[PBE] Hg (P6/mmm), +1.6% uniaxial strain parallel to [0001] (remark: doubtful): DOS within ~0.2 eV of EF = 0.148 states/eV per atom
[r2SCAN+D4] InCuBr₄ (P2/m): formation energy from the elements = -0.92 eV/atom
[LAK] In₈P₃As₅ (Pm), Pm ordering, 42% unlike pairs: computed Eg^dir = 0.877 eV
[PBEsol] hexagonal-diamond Ge, +1.2% (101̄0) biaxial strain: average volume per atom = 23.3 Å³ per atom [lab value: unstrained Ge (Fd-3m): volume = 22.63 Å³/atom (diffraction)]
[HSE06@PBE] RbK₅S₆ (Amm2), -1.5% (100) biaxial strain: computed electronic band gap = 2.51 eV
[PBE] ZnTlY₃P₄ (P4̄3m), -1.6% (001) biaxial strain (remark: without LO-TO splitting): highest-frequency Γ mode without LO–TO splitting = 303 cm^-1
[HSE06@PBE] NbTaAl₂N₄O₂ (P1), +2% (001) biaxial strain: computed Eg^dir = 4.287 eV
[r2SCAN] LiOsO3 (R-3c), -1.5% biaxial strain in the (0001) plane: strain along the (0001) plane normal = 1.804 %
[SevenNet-0 (machine-learned potential)] Cd4As2S (P3m1) (remark: without LO-TO splitting): highest-frequency Γ mode without LO–TO splitting = 286 cm^-1
[HSE06@PBE] GeTe, nanosheet: ionization energy = 4.39 eV
[r2SCAN] Zn₃V (Pm3̄m): lowest optical-branch frequency at the BZ center (negative for an imaginary mode) = 159.3 cm^-1
[PET-OMat-S (machine-learned potential)] Zr₂Si₃C₂Ge₃ (R3m): formation energy from the elements = 0.16 eV/atom
[r2SCAN] CrB-type AlHf, at p = 15 GPa: average volume per atom = 17.0 Å³ per atom
[mBJ] LaHfNO2 (Pmma), on the lattice of LaTiNO2: computed electronic band gap = 2.08 eV [lab value: unstrained LaHfNO2 (Pnma): band gap = 3.35 eV]
[PBE] In₂Tl (P6/mmm): DOS within ~0.2 eV of EF = 0.499 states/eV per atom, mean Fermi speed = 10.02 10⁵ m/s
[PBEsol] Bi₃SbSe₂Te₄, nanosheet, biaxial strain ε∥ = -0.75% (remark: doubtful): EA = 4.71 eV
[PBE] NaCsCl₂ (R3̄m), +1.5% (0001) biaxial strain: strain energy = 0.776 meV/atom, direction-averaged in-plane stress σip (positive for tension) = 0.351 GPa
[LDA] Zn₃Mg₅Se₆Te₂ (P1), P1 ordering, 58% unlike pairs: formation energy from the elements = -0.92 eV/atom
[MACE-MPA-0 (machine-learned potential)] CoNiCu2 (P4mm): average volume per atom = 11.5 Å³ per atom
[r2SCAN] delta-MoN (P6₃mc), [0001], [11̄00] shear strain component = +4.5% (remark: doubtful: the cells may differ in a second way, such as a distortion that only some of them made, so their differences needn't come from the stated change): DOS within ~0.4 eV of EF = 0.389 states/eV per atom
[LAK] α-SnO, -3.6% (001) biaxial strain: DOS within ~0.2 eV of EF = 0.062 states/eV per atom
[PBEsol] BiRbO₃ (Pm3̄m), -1.6% uniaxial strain parallel to [110]: DOS within ~0.2 eV of EF = 0.418 states/eV per atom, strain energy = 2.020 meV/atom, uniaxial stress σ (positive in tension) = -2.560 GPa
[r2SCAN] PtCoK₂F₆ (P4/mmm) (remark: doubtful: it includes the strain energy of another functional's geometry): formation energy from the elements = -2.14 eV/atom
[revPBE+D3] LiInCl2 (R-3m), at 9 GPa: average volume per atom = 18.4 Å³ per atom
[revPBE] ScBiO2Se (I4mm): formation energy from the elements = -1.88 eV/atom
[LDA] Cd₃ZnTe₄ (P4̄3m), -2.4% uniaxial strain parallel to [110] (remark: without LO-TO splitting): highest-frequency Γ mode without LO–TO splitting = 179 cm^-1
[r2SCAN] HfTiVN3 (P3m1): a = 3.069 Å, c-axis length = 7.327 Å, ρ = 8.874 g/cm^3, average nearest-neighbor distance = 2.134 Å
[WC] monoclinic ZrO₂ (remark: doubtful): hole effective mass (harmonic mean over directions) = 2.696 m₀
[Stillinger-Weber (force field)] ZnCdTeSe (R3m), [11̄00], [0001] shear strain component = +1.2%: strain energy = 0.321 meV/atom, stress in shear = 0.302 GPa
[PBEsol] ZrGeSi₂O₈ (P2/m), +2% (100) biaxial strain: computed Eg^dir = 1.471 eV
[PBEsol] Nb₂Ta₂CN₃ (P4/mmm), at p = 4 GPa: DOS within ~0.2 eV of EF = 0.456 states/eV per atom
[PBEsol] Mg₃SeTe₂ (P3m1): formation energy from the elements = -0.93 eV/atom